Q: What does PET-OMat-S (machine-learned potential) give for HgPbSeTe (space group No. 156)?
A: The V/N is 38.3 Å³ per atom.

Q: What does r2SCAN meta-GGA give for CaFe₂P₂ (space group No. 139)?
A: The V/N is 14.4 Å³ per atom.
In the lab, it shows a volume of 14.84 Å³/atom (diffraction).

Task: estimate the DFT (PBE) result for cubic perovskite lead titanate.
Answer: heat of formation -2.28 eV atom⁻¹
When PbTiO3 (macedonite, P4mm) is measured, the formation enthalpy is -1198.7 kJ/mol (298.15 K).

Q: What does PBE+U give for MnO₂Zn (space group No. 156)?
A: The net spin moment is 1.25 μ_B/atom.

Task: estimate the PET-OMat-S (machine-learned potential) result for CNTaV (space group No. 156).
Answer: G_VRH 185.1 GPa, Hill Young's modulus EH 464.0 GPa, single-crystal elastic constant C11 572.1 GPa, single-crystal elastic constant C12 178.9 GPa, single-crystal elastic constant C13 150.1 GPa and single-crystal elastic constant C33 734.1 GPa

Task: estimate the SevenNet-l3i5 (machine-learned potential) result for CuN₄Sc₂Si (space group No. 187).
Answer: single-crystal elastic constant C44 47.18 GPa

Task: estimate the DFT (PBE) result for InAu7O4 (space group C2/m).
Answer: average electron effective mass 0.74 m₀

Q: What does DFT (PBEsol) give for HfNiSi (space group F-43m) (-3% biaxial strain in the (001) plane)?
A: The calculated density is 9.776 g/cc, the average nearest-neighbor distance ⟨dNN⟩ is 2.448 Å, the shortest Hf–neighbor distance in the first coordination shell is 2.448 Å, the first-shell Hf bond distance (max.) is 2.448 Å and the relative change in the (001) interplanar spacing is 2.337 %.

Q: What does r2SCAN meta-GGA give for CsCu₂I₃ (space group No. 63) (+1.5% biaxial strain in the (010) plane)?
A: The harmonic mean of the directional hole effective masses is 1.611 m₀.

Q: What does DFT (PBE) give for Sn2GeS3 (space group P-3m1)?
A: The V/N is 23.2 Å³ per atom.

Task: estimate the PET-MAD-S 1.6 (machine-learned potential) result for HfIr₄Ti (space group No. 216).
Answer: lowest zone-center optical phonon frequency (negative if imaginary) -107.8 cm^-1

Task: estimate the PBE+D3(BJ) result for NbS₈W₃ (space group No. 25) (+2.4% uniaxial strain along [001]).
Answer: unit-cell parameter a 3.176 Å, b-axis lattice constant 11.95 Å, cell parameter along the c axis 5.666 Å, calculated density 6.957 g/cc, average nearest-neighbor distance ⟨dNN⟩ 2.416 Å and shortest S–neighbor distance in the first coordination shell 2.411 Å

Task: estimate the DFT (PBE) result for GeNi₄Si (space group No. 59) (-1.6% uniaxial strain along [010]).
Answer: V/N 11.4 Å³ per atom

Q: What does DFT (PBE) give for NaCuO2 (space group Cmc21)?
A: The energy relative to the Cmcm phase is 43.36 meV per atom.

Task: estimate the PBE0@PBE result for beta-silicon nitride.
Answer: theoretical Eg 6.42 eV
Measurements on Si3N4 (amorphous) find a band gap of 5.0 eV (stoichiometric).

Q: What does WC give for FeGa₄La₂Ni (space group No. 38)?
A: The net spin moment is 0.25 μ_B/atom.